First-principles data

1. thallium(I) hexafluorosilicate [Fm-3m]: GW (G0W0@PBE) calculated lowest direct bandgap 7.653 eV
2. ordered Ge$_{0.25}$Si$_{0.75}$ [P-4m2], applied [110]–[001] shear of +4.5%: GGA-PBEsol (remark: without LO-TO splitting) top zone-centre optical mode 486 1/cm [measured: Ge0.25Si0.75 (diamond-type random alloy, Fd-3m): highest zone-centre phonon 502 cm⁻¹ (film, 300 K, Raman scattering)]
3. CaZn$_5$ intermetallic [P6/mmm]: GGA-PBEsol electron-phonon resistivity at 300 K 11.9 μΩ-cm
4. AuCuGe$_2$ (gold copper germanide) [P-3m1]: GGA-PBEsol calculated E$_g$ 0.00 eV